DFT results

r2SCAN meta-GGA run on trigonal LaPbSbO6 (P312, trigonal), (11-20) biaxial strain, ε = +2% finished: static permittivity = 16.0
r2SCAN meta-GGA run on thortveitite (Sc2Si2O7) (C2/m), +2.4% biaxial strain in the (001) plane, other dimensions held finished: static permittivity = 11.1
DFT (PBEsol) run on tetragonal SrGaBS4 (P4/nbm, tetragonal) finished: static permittivity = 8.3
r2SCAN meta-GGA run on tetragonal Sr4PbTeSe4 (I4/m, tetragonal) finished: static permittivity = 22.1
r²SCAN+D3(BJ)-ATM run on cubic rubidium hexafluorotantalate (Fm-3m, cubic), ε_[001] = -1%, uniaxial finished: static permittivity = 3.3
DFT (PBEsol) run on tetragonal tin(II) selenide (I4/m, tetragonal) (remark: doubtful) finished: static permittivity = 17.8; vs measured: SnSe (orthorhombic, distorted NaCl, Pnma): static permittivity 45
r2SCAN meta-GGA run on monoclinic CsGaSe2 (C2/c, monoclinic) finished: static permittivity = 8.2
DFT (PBEsol) run on trigonal ZrTi2Ni3Si3 (P3m1, trigonal), (0001) biaxial strain, ε = +3% (remark: doubtful) finished: static permittivity = 28.4
r2SCAN meta-GGA run on brookite titania, ε_[001] = +0.8%, uniaxial finished: static permittivity = 62.3; vs measured: unstrained TiO2 (brookite, Pbca): static permittivity 78 (mean over directions)
r2SCAN meta-GGA run on dolomite-type BaB2SnO6 finished: static permittivity = 10.1; vs measured: static permittivity 8.5 (dolomite type, ceramic, at 1 MHz)
DFT (PBEsol) run on tetragonal CaSnN2 (I-42d, tetragonal) (remark: doubtful) finished: static permittivity = 14.3
DFT (PBEsol) run on orthorhombic Cs2CdS2 (Ibam, orthorhombic), +1.6% biaxial strain in (010), no Poisson relaxation finished: static permittivity = 10.5
r2SCAN meta-GGA run on orthorhombic silicon dioxide (C2221, orthorhombic), +1.2% shear, axes [100] and [010] finished: static permittivity = 3.9; vs measured: unstrained SiO2 (phase not stated): static permittivity 3.9
r²SCAN+D3(BJ)-ATM run on trigonal SrMgO2 (P3121, trigonal), at the lattice parameters of BaMgO2 finished: static permittivity = 14.5
r2SCAN meta-GGA run on tetragonal Li2YGaTe4 (I-4, tetragonal) finished: static permittivity = 8.3
DFT (PBEsol) run on orthorhombic Rb2PdF3Br (Amm2, orthorhombic) finished: static permittivity = 6.0
r2SCAN meta-GGA run on monoclinic gallium niobate (C2/m, monoclinic) finished: static permittivity = 15.1
r2SCAN meta-GGA run on AgH3NBr (P21/m) finished: static permittivity = 6.5
DFT (PBEsol) run on ZnCdSSe (Cm), -1% biaxial strain in the (001) plane (remark: doubtful) finished: static permittivity = 9.9
r2SCAN meta-GGA run on rhombohedral potassium hexafluoroarsenate (R-3, rhombohedral), ε_[0001] = -1.5%, uniaxial finished: static permittivity = 5.1
r²SCAN+D3(BJ) run on YZn2SbO6 (R3) finished: static permittivity = 18.7
DFT (PBEsol) run on monoclinic Ca4LaB3O10 (Cm, monoclinic), pressure: 10 GPa finished: static permittivity = 10.4; vs measured: Ca4LaB3O10 (Cm) at ambient pressure: static permittivity 9.87 (along a, free permittivity ε11)
r2SCAN meta-GGA run on monoclinic MgGaInSe2Te2 (C2, monoclinic) finished: static permittivity = 9.8
DFT (PBEsol) run on tetragonal ordered SrMo0.5W0.5O4 (I-4, tetragonal) finished: static permittivity = 9.6
r²SCAN+D3(BJ) run on LiZrIrSn (F-43m) finished: static permittivity = 26.3
DFT (PBEsol) run on tetragonal La2Pd2O5 (P42/m, tetragonal), +1.5% shear, axes [001] and [110] finished: static permittivity = 18.7
DFT (PBEsol) run on monoclinic YHOSe (P21/m, monoclinic) finished: static permittivity = 13.7
DFT (PBEsol) run on tetragonal Na3BrI2 (I4/mmm, tetragonal) finished: static permittivity = 8.4
r2SCAN meta-GGA run on trigonal HfTi2SiC4 (P3m1, trigonal), (0001) biaxial strain, ε = +1.6% (remark: doubtful) finished: static permittivity = 22.9
r2SCAN meta-GGA run on K2NiF4-type C2S (I4/mmm, tetragonal), (100) biaxial strain, ε = -1% finished: static permittivity = 14.4
r2SCAN meta-GGA run on MgIn2Se4 (I-42m) finished: static permittivity = 9.1
r²SCAN+D3(BJ)-ATM run on orthorhombic MgLuNO (Pmc21, orthorhombic), at the lattice parameters of MgLaNO finished: static permittivity = 10.9